[DFT (PBE)] PrCr2B2 (No. 70): length of lattice vector a = 6.494 Å, cell parameter along the b axis = 9.335 Å, unit-cell edge length c = 9.364 Å
[DFT (PBE)] Fe2Pt2Cu3 (No. 139), keeping the Fe2Pt2Ni3 lattice: net magnetic moment μ = 0.83 Bohr magnetons per atom
[hybrid DFT (HSE06)] Mg4CuGaO6 (No. 10): calculated energy band gap = 2.12 eV
[DFT (PBE)] SnF2 (No. 92), starting from the P212121 structure: cell volume per atom = 19.4 Å3/atom; vs observed: SnF2 (P212121): volume 18.11 Å³/atom (diffraction)
[DFT (PBE)] rutile GeO2: arithmetic mean of the Voigt and Reuss shear moduli = 122.2 GPa, Young's modulus E in the Hill approximation = 305.1 GPa, C11 = 257.3 GPa, C12 = 141.6 GPa, C13 = 149.9 GPa; vs observed: shear modulus 150 GPa (tetragonal, isotropic average), Young's modulus 378 GPa (tetragonal, isotropic average), C11 337.2 GPa (rutile structure, 298 K), C12 188.2 GPa (single crystal, ultrasonics), C13 187.4 GPa (rutile structure, 298 K)
[DFT (LDA)] Cd2Ga2O5 (No. 164) (remark: without LO-TO splitting): highest phonon wavenumber at q = 0 (without LO–TO splitting) = 539 cm^-1
[DFT (r2SCAN)] LiReSbBi (No. 139): calculated energy band gap = 0.00 eV
[r2SCAN+rVV10] WMoSiN (Pmm2): DOS within ~0.2 eV of E_F = 0.400 states/eV per atom, ⟨v_F⟩ = 3.858 10⁵ m/s
[PBE+D3(BJ)] MgCdZn2S4 (No. 156), uniaxial strain ε = +1.5% along [11-20]: average electron effective mass = 0.18 mₑ
[GFN1-xTB (tight binding)] GaP (No. 166), biaxial ε_∥ = +0.5%, (11-20) plane: strain-induced change in total energy = 0.497 meV per atom, average in-plane stress (tensile positive) = 0.661 GPa
[DFT (PBE)] δ-MoN (P63mc), +1% biaxial strain in the (0001) plane: (0001) out-of-plane strain = -0.576 %
[DFT (PBEsol)] Sn4ZnSe5 (No. 139), 3 GPa: calculated energy band gap = 0.00 eV
[DFT (PBE)] TaNbO5 (No. 11) (remark: doubtful: it includes the strain energy of another functional's geometry): ΔE vs. P2/m order = 1.239 meV per atom
[EAM (force field)] NiFe (No. 187), uniaxial strain ε = -2.4% along [1-100]: strain-induced change in total energy = 1.776 meV per atom, uniaxial stress (+ tensile, − compressive) = -1.699 GPa
[DFT (r2SCAN)] HfSeTe, atomically thin sheet (remark: doubtful): work function φ = 4.74 eV
[MACE-MPA-0 (machine-learned potential)] KZn4AsO3 (No. 187): lowest optical-branch frequency at the BZ center (negative for an imaginary mode) = -34.25 cm^-1
[DFT (r2SCAN)] Sr3As4 (Fdd2), on the lattice of Sr3P4: hole effective mass m_h* harmonically averaged over directions = 0.818 mₑ
[PET-OMat-S (machine-learned potential)] CdZnO2 (No. 160), biaxial ε_∥ = +2%, (0001) plane: strain-induced change in total energy = 5.484 meV per atom, average in-plane stress (tensile positive) = 2.986 GPa
[TPSS] InN (No. 187): DOS within ~0.2 eV of E_F = 0.152 states/eV per atom, ⟨v_F⟩ = 3.952 10⁵ m/s, E − E_WZ = 472.0 meV per atom
[DFT (r2SCAN)] Cd3Zn4O7 (Imm2): average electron effective mass = 0.10 mₑ
[rev-vdW-DF2] WHfSe4 (Pmn21): DOS within ~0.4 eV of E_F = 0.523 states/eV per atom
[DFT (PBEsol)] PtNiCu6 (No. 123) (remark: without LO-TO splitting): highest phonon wavenumber at q = 0 (without LO–TO splitting) = 292 cm^-1
[DFT (r2SCAN)] cubic perovskite CdTiO3: length of lattice vector a = 3.851 Å, mass density = 6.056 g/cc, ⟨d_NN⟩ = 2.085 Å; vs observed: a = 3.75 Å (diffraction); CdTiO3 (orthorhombic, Pnma): density 6.5 g/cm³ (298 K)
[DFT (PBEsol)] GaAl5Sb6 (No. 25) (remark: without LO-TO splitting): highest phonon wavenumber at q = 0 (without LO–TO splitting) = 331 cm^-1